Simulation summary

Formula & Space group & System & experimental value & Theory & Remark & Result \\
\hline
W$_2$Mo & I4/mmm, No. 139 & - & - & EAM (force field) & - & mean atomic volume 15.9 Å3/atom \\
Ca$_2$CrO$_2$Cl$_2$ & I4/mmm, No. 139 & - & - & PBE & not the ground state & total magnetic moment per atom 0.57 Bohr magnetons per atom \\
theophrastite (H$_2$NiO$_2$) & - & initial structure: C2/m & - & LDA & - & total magnetic moment per atom 0.40 Bohr magnetons per atom \\
InGaAlN3 & P3m1 & - & - & PBEsol & - & isotropic shear modulus μ (Hill approximation) 82.20 GPa; Young's modulus E in the Hill approximation 212.1 GPa; elastic modulus C$_{11}$ 295.8 GPa; elastic modulus C$_{12}$ 104.7 GPa; elastic modulus C$_{13}$ 88.90 GPa \\
CoAgZn$_2$ & P4/mmm, No. 123 & -0.5% isotropic strain within the (001) plane & - & PET-MAD-S 1.6 (machine-learned potential) & - & mean atomic volume 13.4 Å3/atom \\
HfZrGe$_2$O$_8$ & P-4m2, No. 115 & - & - & PBE & - & m$_e$* 0.25 m_e \\
W$_3$Ta$_5$ & Cmm2, No. 35 & - & - & PBEsol & - & mean atomic volume 16.8 Å3/atom \\
zinc-blende gallium nitride & - & - & - & GFN1-xTB (tight binding) & - & energy relative to wurtzite -10.90 meV/atom \\
HfGe2Si3N8 & Pm & +1.6% biaxial strain in the (100) plane & - & HSE06@PBE & - & calculated lowest direct band-gap energy E$_{dir}$ 4.058 eV \\
wurtzite silicon carbide & - & - & volume = 10.34 Å³/atom (diffraction) & PET-OMat-S (machine-learned potential) & - & mean atomic volume 10.5 Å3/atom \\
quartz-type germanium dioxide & - & - & band gap = 6.6 eV (hexagonal, quartz type) & HSE03 & - & calculated band gap 5.05 eV \\
B1 aluminum nitride & - & -4.5% isotropic strain within the (110) plane & - & CHGNet 0.3.0 (machine-learned potential) & - & E$_{strained}$ − E$_{unstrained}$ 62.28 meV/atom; average in-plane normal stress (+ tensile, − compressive) -29.00 GPa \\
α-chromia & - & +1% isotropic strain within the (0001) plane & unstrained Cr2O3 (R-3c): volume = 9.64 Å³/atom (diffraction) & rigid-ion Morse (force field) & - & mean atomic volume 9.9 Å3/atom \\
InGaN2 & P3m1 & - & In0.5Ga0.5N (alloy, wurtzite, P63mc): band gap = 1.75 eV (film, 295 K, optical absorption) & GW (G0W0@PBE) & - & calculated band gap 0.90 eV \\
SiO2 & Cmcm & +0.5% biaxial strain in the (100) plane & unstrained SiO2 (P42/mnm): optical gap = 8.75 eV (single crystal, 290 K, optical absorption threshold) & HSE06@PBE & - & calculated lowest direct band-gap energy E$_{dir}$ 7.236 eV \\
InGa$_3$N$_4$ & P3m1, No. 156 & -1% [0001] uniaxial strain & - & mBJ & - & harmonic mean of the directional hole effective masses 0.714 m_e \\
HfTa$_2$Nb$_2$C$_5$ & Imm2, No. 44 & - & - & LDA & - & DOS near E$_F$ (about ±0.2 eV) 0.299 states/eV per atom \\
YSc$_2$In$_2$N$_5$ & R-3m, No. 166 & +1.6% isotropic strain within the (0001) plane & - & r2SCAN & - & calculated lowest direct band-gap energy E$_{dir}$ 1.734 eV \\
Li$_2$AgSb & Cmcm, No. 63 & - & Li2AgSb (F-43m): volume = 17.83 Å³/atom (diffraction) & PBEsol+D3 & - & mean atomic volume 18.8 Å3/atom \\
LiCaPb$_2$ & F-43m, No. 216 & constrained to the LiCaIn$_2$ lattice & - & PW91 & - & DOS near E$_F$ (about ±0.2 eV) 0.403 states/eV per atom; average band velocity magnitude at E$_F$ 6.085 10⁵ m/s \\
rock-salt indium nitride & Fm-3m, No. 225 & +1.5% biaxial strain parallel to (001), zero out-of-plane strain & - & GFN1-xTB (tight binding) & - & E$_{strained}$ − E$_{unstrained}$ 6.890 meV/atom; average in-plane normal stress (+ tensile, − compressive) 4.476 GPa \\
Cr$_3$Pt & P6$_3$/mmc, No. 194 & - & - & rVV10 & - & formation enthalpy 0.03 eV per atom \\
GaS (gallium(II) sulfide) & - & sheet, constrained to the GaSe lattice & - & PBEsol & without LO-TO splitting & highest Γ-point phonon frequency 338 cm⁻¹ \\
Sb$_2$S$_3$ (antimony trisulfide) & C2/m, No. 12 & uniaxially strained by -4.5% along [100], zero transverse strain & unstrained Sb2S3 (Pnma): smallest direct gap = 1.72 eV (single crystal, optical absorption) & LAK & - & calculated lowest direct band-gap energy E$_{dir}$ 1.228 eV \\
Ti$_3$W$_9$Al$_4$ & C2, No. 5 & - & - & PBEsol & - & DOS near E$_F$ (about ±0.4 eV) 0.722 states/eV per atom \\
beta-Si3N4 & P63/m & +3% biaxial strain in the (11-20) plane & unstrained Si3N4 (β, P63/m): a = 7.608, c = 2.911 Å, density = 3200 kg/m³, or 3.2 g/cm³ & PBEsol & - & c-axis lattice parameter 2.998 Å; theoretical density 3.062 g cm⁻³; average nearest-neighbour interatomic distance 1.750 Å; minimum distance from Si to its nearest neighbors 1.743 Å; maximum first-shell bond length around silicon 1.782 Å; perpendicular strain ε$_⊥$ along the (11-20) normal -2.221 % \\
Mn$_3$SnC & Pm-3m, No. 221 & - & ordered moment = 2.4 μB (cubic antiperovskite, powder, for Mn, neutron diffraction) & RPBE & - & DOS near E$_F$ (about ±0.2 eV) 0.722 states/eV per atom; near-E$_F$ spin polarization -38.99 %; maximum local spin moment 1.037 μ_B \\
RbSnBr$_3$ (rubidium tin bromide) & Pm-3m, No. 221 & -0.5% isotropic strain within the (111) plane & - & PBE+D3(BJ)+SOC & - & calculated lowest direct band-gap energy E$_{dir}$ 0.227 eV \\
Ga$_2$AlInS$_6$ & Cm, No. 8 & - & - & SevenNet-l3i5 (machine-learned potential) & - & bulk modulus 26 GPa \\
B1 rubidium chloride & - & - & melting point = 715 °C, or 988 K & r2SCAN & - & temperature of fusion (T$_{fus}$) 904.9 K \\
Si$_2$CGe & Cm, No. 8 & - & - & PBEsol & - & mean atomic volume 14.9 Å3/atom \\
BaSr$_2$Sn$_3$O$_9$ & P4/mmm, No. 123 & - & - & PBE & - & calculated band gap 1.09 eV \\